Computed values

Tl3NbS4 (space group I-43m) was studied in hybrid DFT (HSE06), where its calculated minimum vertical gap between the valence and conduction bands equals 3.13 eV. In experiments on it, the optical gap is 2.5 eV (optical transmittance edge). BiB3O6 (space group P-1) was studied in DFT (r2SCAN), where its cell volume per atom equals 12.0 Å³/atom. Experiment gives BiB3O6 (C2) a volume of 11.13 Å³/atom (diffraction).